Computed values

- Ti6GaSb [P-6m2], at 7.5 GPa: r²SCAN unit cell dimension a 5.681 Å, c-axis lattice parameter 4.609 Å, D_calc 6.170 g/cm³, mean nearest-neighbour distance 2.820 Å, shortest Sb nearest-neighbour distance 2.833 Å, longest center-to-vertex distance in the Sb coordination polyhedron 2.840 Å
- PtReSe4 [P3m1], at 0.5 GPa: rev-vdW-DF2 unit cell dimension a 3.614 Å, c-axis lattice parameter 11.30 Å, D_calc 9.054 g/cm³, mean nearest-neighbour distance 2.529 Å, mean Pt-site bond distance (CN = 6) 2.507 Å
- Be2Ta3 [P4/mbm]: PBEsol unit cell dimension a 6.455 Å, c-axis lattice parameter 3.311 Å, D_calc 13.50 g/cm³, mean nearest-neighbour distance 2.357 Å [lab value: a = 6.5, c = 3.32 Å (U3Si2 type), density 13.27 g/cm³ (X-ray density)]
- SnCSi2O8 [C2], (001) biaxial strain, ε = -0.75%: PBE unit cell dimension a 6.520 Å, unit-cell edge length b 6.479 Å, c-axis lattice parameter 7.158 Å, D_calc 3.458 g/cm³, mean nearest-neighbour distance 1.566 Å, shortest Si nearest-neighbour distance 1.634 Å
- VSnSb [Fddd]: PBE unit cell dimension a 5.382 Å, unit-cell edge length b 9.499 Å, c-axis lattice parameter 19.05 Å
- FeB4 [Pnnm], at 5 GPa: PBEsol unit cell dimension a 4.446 Å, unit-cell edge length b 5.257 Å, c-axis lattice parameter 2.973 Å, D_calc 4.736 g/cm³, mean nearest-neighbour distance 1.753 Å, shortest Fe nearest-neighbour distance 1.985 Å [lab value: FeB4 (orthorhombic Pnnm): a = 4.579, b = 5.298, c = 2.999 Å (single crystal X-ray diffraction, on the paper's own axes)]
- FeMo2 [P-3m1], P-3m1 order with 50% unlike pairs: PBEsol unit cell dimension a 4.347 Å, c-axis lattice parameter 5.151 Å, D_calc 9.760 g/cm³, mean nearest-neighbour distance 2.575 Å
- TiTa2NbC4 [Cmmm], (001) biaxial strain, ε = +0.8%: LDA unit cell dimension a 6.257 Å, unit-cell edge length b 8.853 Å, c-axis lattice parameter 3.090 Å, D_calc 10.69 g/cm³, mean nearest-neighbour distance 2.191 Å, shortest Ti nearest-neighbour distance 2.177 Å